MgVF6 (space group C2/m), +2% biaxial strain in the (100) plane by HISS => magnetic moment 0.12 μB/atom
H₄MnAs₃NS₆ (space group R3), (0001) plane strained biaxially by +2.25%, remaining dimensions unchanged by HSE => magnetic moment 0.33 μB/atom
D022 VPt₃, -0.75% (100) biaxial strain by GGA-PBEsol => magnetic moment 0.10 μB/atom; vs observed: unstrained VPt3 (I4/mmm): saturation moment per atom 0.025 μB (4.2 K, high-field magnetization to 150 kOe)
Hf4Fe3Ir (space group P4/mmm) by TASK => magnetic moment 0.38 μB/atom
Mn₃Co₄Ge (space group P4/mmm) by BEEF-vdW => magnetic moment 1.64 μB/atom
VNi7 (space group Fm-3m), +2% biaxial strain in the (001) plane by GGA-PBEsol => magnetic moment 0.20 μB/atom
Rb₂VF₄ (space group I4/mmm), two-up, one-down spin sequence by GGA-PBEsol => magnetic moment 0.14 μB/atom
Hf₅Mn₄Cu (space group P4/mmm) by GGA-PBEsol => magnetic moment 0.18 μB/atom
cobalt aluminide (space group R3̄m) by WC => magnetic moment 0.30 μB/atom
Pb3RuFe2O9 (space group P4/mmm) by GGA-PBEsol => magnetic moment 0.48 μB/atom
BaSrPbRuO6 (space group F-43m) by GGA-PBEsol (remark: not the ground state) => magnetic moment 0.32 μB/atom
ZrCrP (space group Pnma) by DFT-LDA => magnetic moment 0.00 μB/atom